When Hf3TiS8 (P2/m) is calculated with PBE+D3(BJ), the volume is 20.8 Å³/atom.
We ran PBE on tetragonal perovskite lead(II) titanate (-1.2% biaxial strain in the (100) plane) and found that its volume is 13.8 Å³/atom. Measurements on unstrained PbTiO3 (P4mm) find a volume of 12.67 Å³/atom (158 K, diffraction).
When Cr3Pt (P63/mmc) is calculated with r²SCAN, the volume is 12.5 Å³/atom. In the lab, Cr3Pt (Pm-3n) shows a volume of 13.03 Å³/atom (diffraction).
When FeCoSeTe (Pmm2) is calculated with rev-vdW-DF2, the volume is 19.6 Å³/atom.
We ran PET-OMAD-S (machine-learned potential) on monoclinic ZrSi₂N₄ (Pm, monoclinic) (-1% uniaxial strain along [100]) and found that its volume is 12.0 Å³/atom.
When NaMnAs (P4/nmm) is calculated with PBE, the volume is 20.0 Å³/atom. Experiment gives it a volume of 20.87 Å³/atom (diffraction).
When trigonal Zr₁₀AlGaSn₆ (P3̄1m, trigonal) is calculated with PBEsol, the volume is 20.9 Å³/atom.
We ran PBEsol on trigonal MgCdZn₂O₄ (P3m1, trigonal) and found that its volume is 12.9 Å³/atom.
We ran PET-MAD-S 1.6 (machine-learned potential) on monoclinic ScGaN₂ (C2, monoclinic) and found that its volume is 10.4 Å³/atom.
When orthorhombic NbWO₄ (Cmmm, orthorhombic) (-1.5% uniaxial strain along [100]) is calculated with PBEsol, the volume is 11.2 Å³/atom.
When cubic TiSn₅N₈ (F4̄3m, cubic) is calculated with PBEsol, the volume is 12.8 Å³/atom.
When cubic Cs₂GeCl₆ (caesium hexachlorogermanate) (Fm3̄m, cubic) (-0.75% biaxial strain in the (001) plane) is calculated with PBEsol, the volume is 29.3 Å³/atom. Measurements on unstrained Cs2GeCl6 (Fm-3m) find a volume of 29.56 Å³/atom (diffraction).